First-principles data

BaSrLaNbO6 (Cm) by DFT-HSE06 -> maximum zone-centre vibrational frequency of the computational cell 773.8 1/cm
SrBrI (P4/nmm) by DFT-r2SCAN -> maximum zone-centre vibrational frequency of the computational cell 153.6 1/cm
Cd3In2GaSb3S3 (Cm) by DFT-r2SCAN -> maximum zone-centre vibrational frequency of the computational cell 294.6 1/cm, CdGaSbS–CdInSbS mixing energy (R3m endmembers as reference) -0.596 meV atom⁻¹
CuAgB2S2Se2 (C2) by PET-OMat-S (machine-learned potential) -> maximum zone-centre vibrational frequency of the computational cell 624.7 1/cm, CuBSSe–AgBSSe mixing energy (I212121 endmembers as reference) 26.82 meV atom⁻¹
YZrCd2 intermetallic (P4/mmm) by PET-MAD-S 1.6 (machine-learned potential) -> maximum zone-centre vibrational frequency of the computational cell 166.6 1/cm
chalcopyrite BeSiAs2 by DFT-PBEsol -> maximum zone-centre vibrational frequency of the computational cell 558.2 1/cm
HgCd3O4 (Pmmm), on the lattice of MnCd3O4 by PET-OMat-S (machine-learned potential) -> maximum zone-centre vibrational frequency of the computational cell 430.8 1/cm
PbFBr (P21/m) by r2SCAN+rVV10 -> maximum zone-centre vibrational frequency of the computational cell 341.3 1/cm
sodium lithium zinc sulfide NaLiZnS2 (P3m1) by DFT-PBEsol -> maximum zone-centre vibrational frequency of the computational cell 456.3 1/cm
lead tin selenide PbSn3Se4 (Cmmm) by DFT (LDA) -> maximum zone-centre vibrational frequency of the computational cell 150.2 1/cm
Pd6In3HfGa2 intermetallic (Cmmm) by SevenNet-0 (machine-learned potential) -> maximum zone-centre vibrational frequency of the computational cell 181.8 1/cm, Pd2InHf–Pd2InGa mixing energy (P4/mmm endmembers as reference) -7.625 meV atom⁻¹
GaAl3As2PSb (Pm) by GFN1-xTB (tight binding) -> maximum zone-centre vibrational frequency of the computational cell 406.6 1/cm, GaAl3As3Sb–GaAl3P3Sb mixing energy (Amm2 endmembers as reference) -11.12 meV atom⁻¹
ordered Ga0.75Al0.25As (Amm2) by HISS -> maximum zone-centre vibrational frequency of the computational cell 381.1 1/cm
ZrPtPdIn intermetallic (Imm2) by MACE-MPA-0 (machine-learned potential) -> maximum zone-centre vibrational frequency of the computational cell 160.7 1/cm
ordered ZnBr1.75Cl0.25 (Fmm2) by r2SCAN+D3(BJ) -> maximum zone-centre vibrational frequency of the computational cell 271.6 1/cm, ZnCl2–ZnBr2 mixing energy (P42/nmc endmembers as reference) 1.733 meV atom⁻¹
Ca3Mg3N4 (C2) by DFT-PBEsol -> maximum zone-centre vibrational frequency of the computational cell 505.1 1/cm
KNaCd2BiAs (Imm2) by DFT-r2SCAN -> maximum zone-centre vibrational frequency of the computational cell 170.3 1/cm, KNaCd2Bi2–KNaCd2As2 mixing energy (P4mm endmembers as reference) 15.23 meV atom⁻¹
CaCoOS (Cmc21), [010]–[100] shear strain: +4.5% by DFT-PBEsol -> maximum zone-centre vibrational frequency of the computational cell 603.0 1/cm, maximum spin magnetic moment on a single atom 1.812 μB, E(ε) − E(0) 3.638 meV atom⁻¹, τ_shear 1.659 GPa; vs measured: unstrained CaCoOS (P63mc): ordered moment = 2.72 μB (for Co, 8 K, neutron powder diffraction)
In3Al2As2NP2 (Cm) by DFT-r2SCAN -> maximum zone-centre vibrational frequency of the computational cell 691.0 1/cm, In3Al2N3P2–In3Al2As3P2 mixing energy (Cm endmembers as reference) 5.009 meV atom⁻¹
calcium magnesium telluride CaMgTe2 (P4/mmm) by DFT-r2SCAN -> maximum zone-centre vibrational frequency of the computational cell 205.7 1/cm, CaTe–MgTe mixing energy (Fm-3m endmembers as reference) 55.04 meV atom⁻¹
GaAl3P3As (Pm) by PET-OMAD-S (machine-learned potential) -> maximum zone-centre vibrational frequency of the computational cell 424.1 1/cm
Cs4Ca2MgZnAs4 (I-42m) by SOGGA -> maximum zone-centre vibrational frequency of the computational cell 268.2 1/cm
K4Pd2S3O3 (Cm) by DFT-HSE06 -> maximum zone-centre vibrational frequency of the computational cell 462.3 1/cm, K2PdO3–K2PdS3 mixing energy (C2/m endmembers as reference) 90.46 meV atom⁻¹
Cs2Sb2STe2Se (P1) by PET-MAD-S 1.6 (machine-learned potential) -> maximum zone-centre vibrational frequency of the computational cell 316.7 1/cm
CaFe2SiP (I4mm) by MACE-MPA-0 (machine-learned potential) -> maximum zone-centre vibrational frequency of the computational cell 369.1 1/cm
ordered InTe0.5Se0.5 (P1) by PET-OMAD-S+D3(BJ) (machine-learned potential) (remark: doubtful: it relaxed to a cell whose proportions differ from the given one's by over 8%) -> maximum zone-centre vibrational frequency of the computational cell 204.2 1/cm
ordered Al2Se1.5S1.5 (Cm) by r2SCAN+D3(BJ) -> maximum zone-centre vibrational frequency of the computational cell 513.5 1/cm, Al2Se3–Al2S3 mixing energy (P3m1 endmembers as reference) 11.76 meV atom⁻¹
In5Sb3Te3 (Pmm2) by PET-OMat-S (machine-learned potential) -> maximum zone-centre vibrational frequency of the computational cell 174.7 1/cm
In2Al2Te5S (Cm) by r2SCAN+D3(BJ) -> maximum zone-centre vibrational frequency of the computational cell 395.0 1/cm
PtAg3 (Pm-3m) by PET-OMAD-S (machine-learned potential) -> maximum zone-centre vibrational frequency of the computational cell 192.8 1/cm
Be2Zn2Te3Se (C2) by DFT-HSE06 -> maximum zone-centre vibrational frequency of the computational cell 486.2 1/cm, BeZnTe2–BeZnSe2 mixing energy (I-42d endmembers as reference) 15.79 meV atom⁻¹
Co4Ag intermetallic (Immm) by MACE-MPA-0 (machine-learned potential) -> maximum zone-centre vibrational frequency of the computational cell 247.3 1/cm